DFT results

Within PBEsol, AgCsBr3 [I4/mmm] is found to have a cell volume per atom of 30.9 Å3/atom.

PtSnHfSe6 [Cm] was studied in r2SCAN+D3(BJ)-ATM, where its cell volume per atom equals 24.7 Å3/atom.

Within MACE-MPA-0 (machine-learned potential), CaCuAs [I41md] is found to have a cell volume per atom of 20.6 Å3/atom.

TaZr2TiSe8 [P2/m] was studied in HSE06+D3(BJ), where its cell volume per atom equals 21.9 Å3/atom.

Within HSE06, Sr2CN2F2 [P-3m1] is found to have a cell volume per atom of 16.9 Å3/atom.

In2TeS [Ima2] was studied in HISS, where its cell volume per atom equals 29.7 Å3/atom.

Ga4Si2SeS [I-4] was studied in PBEsol, where its cell volume per atom equals 22.5 Å3/atom.

Within PBEsol, SrPb3O4 [Cmmm] is found to have a cell volume per atom of 17.2 Å3/atom.

SnGaCu [R-3m] was studied in PBEsol, where its cell volume per atom equals 18.8 Å3/atom.

Ni3CoNb2 [P6_3/mmc] was studied in PBEsol, where its cell volume per atom equals 12.5 Å3/atom.

Sr5Nb4O15 [P-3m1] was studied in r2SCAN, where its cell volume per atom equals 13.3 Å3/atom. Experiment gives Sr5Nb4O15 (P-3c1) a volume of 13.30 Å³/atom (293 K, diffraction).

Within PET-OMat-S (machine-learned potential), Sn4Pb4Se2TeS5 [Pm] is found to have a cell volume per atom of 28.1 Å3/atom.